First-principles data

According to GGA-PBEsol, VTc (Pm-3m) has a mean atomic volume of 13.3 Å³ per atom. Experiment gives VTc (Pm-3m) a volume of 13.77 Å³/atom (diffraction). According to r²SCAN, the (100) facet of Zr2Sb (I4/mmm) (6.1 Å thick) has a calculated bandgap of 0.00 eV. At the DFT-LDA level, Cu substituting for Ni in CaNiN (P4_2/mmc) (site fraction 1/8) shows a near-Fermi-level density of states (DOS, window half-width ≈ 0.4 eV) of 0.496 states/eV per atom, a DOS spin polarization near EF of -4.09 % and a max. atomic spin moment ms of 0.407 μ_B. At the r²SCAN level, the (11-20) facet of BaPdNiGa (R3m) (4.3 Å thick) shows a specific surface energy of 0.97 J m⁻². At the rMS-RPBEl level, CdSnTe2 (P4/mmm) shows a mean atomic volume of 29.9 Å³ per atom. At the HISS level, the (100) surface of MgZnO2 (P4/nmm) (6.0 Å film) shows an electron affinity of 2.96 eV. According to r²SCAN, Ti3NbAl8 (Cm) has a crystal density of 3.969 g cm⁻³, an average nearest-neighbor distance of 2.714 Å, an a of 7.819 Å, a lattice constant b of 7.969 Å, a c lattice constant of 6.381 Å and a conventional-cell β of 107.8 °. At the PET-OMat-S (machine-learned potential) level, MnFe3Ni (R3m) shows an E_f of 0.06 eV per atom. According to PET-MAD-S 1.6 (machine-learned potential), CsRb3Tl2Cl10 (Pmm2) has an E_f of -1.61 eV per atom. According to HSE, O substituting for C (next to 3 Ti and 3 V) in Ti5V3C2N2 (Cm) (site fraction 1/4) (remark: doubtful: it includes the strain energy of another functional's geometry) has a ΔE_sub of -2.30 eV. At the r2SCAN+D3(BJ) level, Hf2SeSTe2 (C2/m) shows a calculated bandgap of 0.00 eV. According to r²SCAN, Zr substituting for Ta (next to 12 Co and 4 Ta) in Ta3NbCo8 (P-4m2) (site fraction 1/6) has an a of 4.795 Å, a c lattice constant of 6.787 Å, a ⟨dNN⟩ (dopant site, 16-fold coordination) of 2.866 Å and a relative change in volume per atom of 1.051 %. According to r²SCAN, B6AlInSb6As2 (Fmm2) has an average distance between In and its 4 nearest neighbours of 2.632 Å. According to vdW-DF, CsRb3Sn4Bi4 (Cm) (remark: doubtful: it includes the strain energy of another functional's geometry) has an E_f of -0.38 eV per atom. At the r²SCAN level, TiAl3Cu (Cm) shows a near-Fermi-level density of states (DOS, window half-width ≈ 0.4 eV) of 0.581 states/eV per atom. At the BLYP level, C substituting for As (site 2 of 3) in InAl5As6 (P-4m2) (site fraction 1/12) (remark: doubtful) shows a cell spin magnetic moment of 0.000 μ_B and a max. atomic spin moment ms of 0.000 μ_B. At the HISS level, the (100) surface of ScAgGa (Immm) (6.7 Å film) shows a near-Fermi-level density of states (DOS, window half-width ≈ 0.2 eV) of 0.645 states/eV per atom. At the GGA-PBEsol level, a neutral Sr vacancy in Sr2Pt4Ga3Bi (C222) (30-atom supercell, elemental reference states) shows an energy of formation of 3.69 eV. At the SOGGA level, Mn2Fe2Co (Fmmm) shows a near-Fermi-level density of states (DOS, window half-width ≈ 0.2 eV) of 1.506 states/eV per atom, a DOS spin polarization near EF of 21.23 % and a max. atomic spin moment ms of 1.964 μ_B. At the rVV10 level, V substituting for Ta (site 1 of 2) in Ta2WMoS8 (P3m1) (1 in 6) (remark: doubtful: the cells may be in different spin or electronic states, so their differences needn't come from the stated change) shows a ΔE_sub of 0.38 eV. According to DFT-LDA, the (110) facet of Zn2SnO4 (Cmmm) (4.8 Å thick) has a specific surface energy of 0.79 J m⁻². At the r2SCAN+rVV10 level, the (11-20) facet of RbLiRhF6 (P312) (7.9 Å thick) shows a specific surface energy of 0.89 J m⁻². At the optB86b-vdW level, the (110) facet of TiVMoCo (P4mm) (6.4 Å thick) shows a near-Fermi-level density of states (DOS, window half-width ≈ 0.2 eV) of 1.371 states/eV per atom. According to HSE, the (100) facet of Ti7Rh (Immm) (6.1 Å thick) (remark: doubtful: it includes the strain energy of another functional's geometry) has a specific surface energy of 2.13 J m⁻². At the BLYP level, the (11-20) facet of KRhF6 (R-3m) (7.5 Å thick) (remark: doubtful: it includes the strain energy of another functional's geometry) shows a specific surface energy of 0.09 J m⁻². At the r²SCAN level, a neutral Nb vacancy (site 5 of 7) in TaNb15 (Cmmm) (calculated in a cell of 32 atoms) shows a near-Fermi-level density of states (DOS, window half-width ≈ 0.4 eV) of 1.347 states/eV per atom. At the HSE level, AgSn4Sb5 (I4/mmm) shows a near-Fermi-level density of states (DOS, window half-width ≈ 0.4 eV) of 0.416 states/eV per atom. At the HSE level, the (100) facet of SrMgZnGa2 (I-4m2) (4.4 Å thick) (remark: doubtful) shows a near-Fermi-level density of states (DOS, window half-width ≈ 0.2 eV) of 0.327 states/eV per atom. At the r²SCAN level, the (010) facet of YbBr2 (Pnnm) (6.8 Å thick) (remark: 4f levels left out) shows an ionization potential of 7.66 eV. At the r²SCAN level, the (110) facet of Heusler MgNi2In (4.3 Å thick) shows a near-Fermi-level density of states (DOS, window half-width ≈ 0.2 eV) of 0.581 states/eV per atom. At the mTASK level, Mo2Cr3Fe (R-3m) shows a near-Fermi-level density of states (DOS, window half-width ≈ 0.4 eV) of 1.179 states/eV per atom. At the GGA-PBEsol level, a neutral Sn vacancy in RaB2SnO6 (R-3) (40-atom supercell, elemental reference states) (remark: doubtful: the cell's symmetry or starting geometry may have kept it from a lower structure) shows an energy of formation of 11.66 eV.